Simulation summary

iron palladium (FePd) (R-3m), (11-20) surface, 6.7-Å-thick slab
functional: DFT-PBEsol
remark: doubtful: differences from other cells or methods may come from unequal k-meshes, smearings or other settings
largest single-site spin moment (m_max): 3.047 μB

CaCoSi₂O₆ pyroxene
functional: PBEsol+U
largest single-site spin moment (m_max): 2.687 μB
experiment: ordered moment = 3.3 μB (for Co, give or take 0.15, by neutron diffraction, on a powder)

H₂MnO₂ (C2/m)
functional: r2SCAN+rVV10
largest single-site spin moment (m_max): 4.554 μB
experiment: H2MnO2 (trigonal, P-3m1): ordered moment = 4.9 μB (for Mn, 4.2 K)

MnZnSe₂ (P3m1)
functional: DFT-PBE
largest single-site spin moment (m_max): 4.274 μB

(11-20) CdMnS₂ surface (R3m), 6.1-Å-thick slab
functional: DFT-PBEsol
remark: not the ground state
largest single-site spin moment (m_max): 4.175 μB

vanadium(IV) oxide(R), (001) surface, 4.3-Å-thick slab
functional: DFT (r2SCAN)
largest single-site spin moment (m_max): 0.918 μB

CoO₈I₂ (R-3)
functional: rev-vdW-DF2
largest single-site spin moment (m_max): 0.069 μB

GeIn3SbSe7 (P3m1), neutral Ge-on-In antisite (site 2 of 3), 36-atom cell
functional: TPSS
largest single-site spin moment (m_max): 0.136 μB